Task: estimate the vdW-DF result for a sheet of BrLi.
Answer: mean 2D Young's modulus 10.95 N/m

Q: What does PBE+D3 give for AsF6Rb (R-3) (under uniaxial strain of -2.4% in the [0001] direction, other dimensions fixed) (remark: doubtful: this method may have relaxed the cell to another structure than the given one)?
A: The orientationally averaged effective hole mass (harmonic average) is 3.958 mₑ, the ΔE vs. the undeformed cell is 1.301 meV per atom and the tension-positive uniaxial stress is -0.993 GPa.

Task: estimate the HSE03 result for CuO6ScSn2 (Amm2).
Answer: calculated minimum direct band gap 1.787 eV

Q: What does MACE-MPA-0 (machine-learned potential) give for AsBiLi2O6 (R3) (remark: without LO-TO splitting)?
A: The highest optical phonon frequency at Γ is 594 cm⁻¹.

Task: estimate the MACE-MPA-0 (machine-learned potential) result for CdCuO2 (P3m1) (remark: without LO-TO splitting).
Answer: highest optical phonon frequency at Γ 465 cm⁻¹

Q: What does RPBE give for CdPbSeTe (R3m) ((0001) in-plane biaxial strain of -1.5%)?
A: The V/N is 30.0 Å3/atom.

Q: What does GGA-PBEsol give for Cd2HgZnS4 (P3m1) (P3m1 order with 10% unlike pairs)?
A: The formation energy per atom is -0.54 eV atom⁻¹.

Q: What does GGA-PBEsol give for MoO12TeW2 (Pmmm) (at a pressure of 3 GPa)?
A: The calculated bandgap is 0.18 eV.

Task: estimate the PET-OMat-S (machine-learned potential) result for In3As2Sb (P3m1) (+0.75% uniaxial strain along [11-20]).
Answer: V/N 32.0 Å3/atom

Task: estimate the GGA-PBE result for Cd7Ge (P4/mmm) (keeping the Cd7Sn lattice) (remark: doubtful).
Answer: density of states within about 0.2 eV of the Fermi energy 0.408 states/eV per atom

Q: What does r²SCAN give for SnSi4CGe4 (Cm) (+1.6% biaxial strain in the (001) plane)?
A: The maximum distance from Sn to its first-shell neighbors is 2.259 Å and the ε⊥ (normal to the (001) plane) is -0.915 %.

Task: estimate the LAK result for GePdPt3Si3 (Pm).
Answer: calculated bandgap 0.00 eV

Task: estimate the LAK result for dhcp Cu.
Answer: density of states within about 0.2 eV of the Fermi energy 0.301 states/eV per atom

Task: estimate the PBE+U result for BaMnO3Rb (Cmce).
Answer: net magnetic moment μ 0.67 μ_B/atom

Q: What does GGA-PBE give for As6CrNiP2 (P-31c)?
A: The formation energy per atom is -0.08 eV atom⁻¹.

Q: What does GGA-PBEsol give for GdYN2 (P-6m2) (at 15 GPa) (remark: without LO-TO splitting)?
A: The highest optical phonon frequency at Γ is 489 cm⁻¹.

Task: estimate the HSE06@PBE result for cubic O3PbZr (at a pressure of 8 GPa).
Answer: calculated bandgap 3.50 eV

Q: What does HSE06@PBE give for Janus SnSSe (P3m1)?
A: The calculated minimum direct band gap is 1.982 eV.

Q: What does MACE-MPA-0+D3(BJ) (machine-learned potential) give for ordered Hf0.75Ti0.25O2 (C222) ((001) biaxial strain, ε∥ = +2%, ε⊥ = 0)?
A: The ΔE vs. the undeformed cell is 11.76 meV per atom and the mean biaxial stress (tension positive) is 6.777 GPa.

Q: What does GGA-PBE give for Li2NbO6Ta (C2) (under uniaxial strain of +1% in the [010] direction, other dimensions fixed)?
A: The nearest-neighbor distance averaged over all atoms is 1.982 Å, the minimum first-shell distance around Nb is 1.957 Å and the maximum distance from Nb to its first-shell neighbors is 2.078 Å.

Task: estimate the PBEsol0 result for antifluorite K2Te.
Answer: calculated bandgap 3.74 eV

Task: estimate the LDA result for Y2GaInN4 (Cm) (remark: doubtful).
Answer: orientationally averaged effective hole mass (harmonic average) 0.546 mₑ

Task: estimate the GGA-PBE result for H6LiNaSi (F-43m) (uniaxial strain ε = -0.5% along [111]).
Answer: ΔE vs. the undeformed cell 0.069 meV per atom and tension-positive uniaxial stress -0.265 GPa

Task: estimate the LDA result for SbNbO4 (Cmmm) (at 4 GPa).
Answer: V/N 12.7 Å3/atom
As measured, SbNbO4 (Pna21) at ambient pressure has a volume of 13.47 Å³/atom (diffraction).

Q: What does GGA-PBE give for h-BN (at a pressure of 1.5 GPa) (remark: doubtful)?
A: The orientationally averaged effective hole mass (harmonic average) is 0.919 mₑ.

Q: What does r2SCAN+rVV10 give for HfPtSe2Te2 (Pm)?
A: The calculated bandgap is 0.00 eV.

Q: What does GGA-PBE give for ordered AlP0.5As0.5 (C2)?
A: The V/N is 22.1 Å3/atom.

Q: What does GGA-PBEsol give for HKO6V2 (R3) (remark: doubtful)?
A: The orientationally averaged effective hole mass (harmonic average) is 4.149 mₑ.

Q: What does r²SCAN give for AlBN6Sc4 (P3m1)?
A: The V/N is 12.5 Å3/atom.

Q: What does GW (G0W0 from PBE) give for BrNZr (Pmmn) (keeping the ZrNI lattice)?
A: The calculated minimum direct band gap is 2.907 eV.

Q: What does revPBE give for C7Mo6W (Cm) ((100) in-plane biaxial strain of +1%)?
A: The density of states within about 0.4 eV of the Fermi energy is 0.227 states/eV per atom.

Task: estimate the MACE-MPA-0 (machine-learned potential) result for N3TiVZr (P3m1) (under +4.5% shear between [11-20] and [0001]).
Answer: ΔE vs. the undeformed cell 8.762 meV per atom and shearing stress 6.231 GPa